{"formula": "Nb2SiTe4", "sg": "P21/c", "xc": "r²SCAN with spin–orbit coupling", "r2SCAN E_g w/ SOC [eV]": 0.18, "measured": "Nb2SiTe4 (monoclinic layered, P21/c): band gap = 0.3 eV (single crystal, 77 K, ARPES)"}
{"formula": "BP", "sg": "R-3m", "xc": "r²SCAN with spin–orbit coupling", "r2SCAN E_g w/ SOC [eV]": 0.98, "measured": "BP (F-43m): band gap = 2.2 eV (powder, optical spectroscopy)"}
{"formula": "C16H14OS", "sg": "Pc", "xc": "r²SCAN with spin–orbit coupling", "r2SCAN E_g w/ SOC [eV]": 3.55}
{"formula": "La2O2(O2)", "sg": "C2/m", "xc": "r²SCAN with spin–orbit coupling", "r2SCAN E_g w/ SOC [eV]": 3.22}
{"formula": "BaGa2GeSe6", "sg": "C2/c", "xc": "r²SCAN with spin–orbit coupling", "r2SCAN E_g w/ SOC [eV]": 1.71, "measured": "BaGa2GeSe6 (trigonal, R3): band gap = 2.22 eV"}
{"formula": "La4S5Se", "sg": "Immm", "xc": "r²SCAN with spin–orbit coupling", "r2SCAN E_g w/ SOC [eV]": 1.15}
{"formula": "Br2O11Te6", "sg": "Cmcm", "xc": "r²SCAN with spin–orbit coupling", "r2SCAN E_g w/ SOC [eV]": 2.97}
{"formula": "CaH12O12P6Sn", "sg": "R-3", "xc": "r²SCAN with spin–orbit coupling", "r2SCAN E_g w/ SOC [eV]": 5.05}
{"formula": "P2Rb4S6", "sg": "P2_1/c", "xc": "r²SCAN with spin–orbit coupling", "r2SCAN E_g w/ SOC [eV]": 3.37}
{"formula": "HI5Li4", "sg": "Cm", "xc": "r²SCAN with spin–orbit coupling", "r2SCAN E_g w/ SOC [eV]": 3.09}
{"formula": "C2H3N", "sg": "P21/c", "xc": "r²SCAN with spin–orbit coupling", "r2SCAN E_g w/ SOC [eV]": 7.06}
{"formula": "Cl2F2K2Pb", "sg": "I4/mmm", "xc": "r²SCAN with spin–orbit coupling", "r2SCAN E_g w/ SOC [eV]": 2.84}
{"formula": "Cs2LaLuS4", "sg": "P-3m1", "xc": "r²SCAN with spin–orbit coupling", "r2SCAN E_g w/ SOC [eV]": 2.52}
{"formula": "Ag5AuF8", "sg": "I-4", "xc": "r²SCAN with spin–orbit coupling", "r2SCAN E_g w/ SOC [eV]": 0.54}
{"formula": "Cl5Cs2LiSr", "sg": "Cmc2_1", "xc": "r²SCAN with spin–orbit coupling", "r2SCAN E_g w/ SOC [eV]": 5.65}
{"formula": "AgBr4CaCs", "sg": "P2_1/m", "xc": "r²SCAN with spin–orbit coupling", "r2SCAN E_g w/ SOC [eV]": 3.68}
{"formula": "Na2SiP2", "sg": "Ibam", "xc": "r²SCAN with spin–orbit coupling", "r2SCAN E_g w/ SOC [eV]": 1.16}
{"formula": "Cs2LiGaP2", "sg": "Ibam", "xc": "r²SCAN with spin–orbit coupling", "r2SCAN E_g w/ SOC [eV]": 1.63}
{"formula": "Mg2ZnSnF8", "sg": "Cmmm", "xc": "r²SCAN with spin–orbit coupling", "r2SCAN E_g w/ SOC [eV]": 3.87}
{"formula": "Cl6LuNaRb2", "sg": "Fm-3m", "xc": "r²SCAN with spin–orbit coupling", "r2SCAN E_g w/ SOC [eV]": 5.93}
{"formula": "Br6K3Sb", "sg": "P2_1/c", "xc": "r²SCAN with spin–orbit coupling", "r2SCAN E_g w/ SOC [eV]": 3.12}
{"formula": "BaCaO6Ti2", "sg": "Amm2", "xc": "r²SCAN with spin–orbit coupling", "r2SCAN E_g w/ SOC [eV]": 2.51}
{"formula": "In4O9Ra3", "sg": "R-3m", "xc": "r²SCAN with spin–orbit coupling", "r2SCAN E_g w/ SOC [eV]": 1.96}
{"formula": "La2ScAlS6", "sg": "P21/c", "xc": "r²SCAN with spin–orbit coupling", "r2SCAN E_g w/ SOC [eV]": 2.18}
{"formula": "B3NaO7Se", "sg": "P2_1/c", "xc": "r²SCAN with spin–orbit coupling", "r2SCAN E_g w/ SOC [eV]": 5.00}
{"formula": "α-CsCl", "sg": "Pm-3m", "xc": "r²SCAN with spin–orbit coupling", "r2SCAN E_g w/ SOC [eV]": 5.81, "measured": "band gap = 8.3 eV"}
{"formula": "AsCuO4Pb", "sg": "P-1", "xc": "r²SCAN with spin–orbit coupling", "r2SCAN E_g w/ SOC [eV]": 2.03}
{"formula": "AgCaLaSSe2", "sg": "Cmcm", "xc": "r²SCAN with spin–orbit coupling", "r2SCAN E_g w/ SOC [eV]": 1.80}
{"formula": "CaH2SnSr2", "sg": "Cmcm", "xc": "r²SCAN with spin–orbit coupling", "r2SCAN E_g w/ SOC [eV]": 0.52}
{"formula": "carobbiite (FK)", "xc": "r²SCAN with spin–orbit coupling", "r2SCAN E_g w/ SOC [eV]": 6.89, "measured": "band gap = 10.9 eV (rocksalt, 80 K, direct, Γ15(3/2)-Γ1 interband threshold, optical absorption)"}
{"formula": "CdHfK2Se4", "sg": "P2/m", "xc": "r²SCAN with spin–orbit coupling", "r2SCAN E_g w/ SOC [eV]": 1.01}
{"formula": "Hg2BrF", "sg": "Cm", "xc": "r²SCAN with spin–orbit coupling", "r2SCAN E_g w/ SOC [eV]": 2.02}